Computed values

Within HSE06, AgCuCdSiS4 [I-4, No. 82] is found to have a calculated minimum direct energy gap of 2.150 eV, a mh* (harmonic average over directions) of 0.580 m₀, a shear modulus (VRH average) of 24.34 GPa, a Young's modulus E in the Hill approximation of 65.15 GPa, an elastic modulus C11 of 93.17 GPa and an elastic modulus C12 of 60.59 GPa.
When MgZnO2 (alloy, P63mc) is measured, the band gap is 4.5 eV (film). MgZnO2 [R3m] was studied in evGW0@r2SCAN, where its calculated minimum direct energy gap equals 4.078 eV.
CdHgS2 [C2, No. 5] (+2.4% biaxial strain parallel to (010)) was studied in PET-MAD-S 1.6 (machine-learned potential), where its average volume per atom equals 23.5 Å3/atom.
KPN2 [Fd-3m, No. 227] was studied in r2SCAN (remark: doubtful), where its mh* (harmonic average over directions) equals 0.708 m₀.
Experimentally, unstrained NiS2 (cubic pyrite, Pa-3) has a band gap of 0.3 eV (300 K, optical studies). Within rVV10, NiS2 [P-3m1, No. 164] (cell parameters taken from NiSe2) is found to have a calculated band gap Eg of 0.00 eV.
Sc2ZnAl [P4/mmm, No. 123] was studied in r2SCAN, where its average volume per atom equals 18.9 Å3/atom.
RbY2InS4 [P-6m2, No. 187] (+2% biaxial strain parallel to (11-20)) was studied in HSE06+BSE, where its ground-state direct-exciton binding energy equals 0.395 eV, its EX (lowest bright state) equals 2.634 eV and its refractive index at λ = 589 nm from the Bethe–Salpeter equation equals 2.822.
ScMo5 [C2/m, No. 12] (+1.5% biaxial strain parallel to (001)) was studied in PBEsol, where its softest optical mode frequency at q = 0 (negative if unstable) equals 141.1 cm-1.
IrSnS [P2_1/c, No. 14] was studied in r2SCAN, where its softest optical mode frequency at q = 0 (negative if unstable) equals 93.82 cm-1.
TlSbF6 [C2/m] was studied in HSE06, where its calculated minimum direct energy gap equals 5.503 eV.
Within HSE06+BSE, Cs2H6GeO6 [R-3, No. 148] is found to have a ground-state direct-exciton binding energy of 0.846 eV and a refractive index at λ = 589 nm from the Bethe–Salpeter equation of 1.739.
Within r2SCAN0, Rb3ReO4 [I-42m] (on the lattice of Cs3ReO4) is found to have a calculated band gap Eg of 4.13 eV.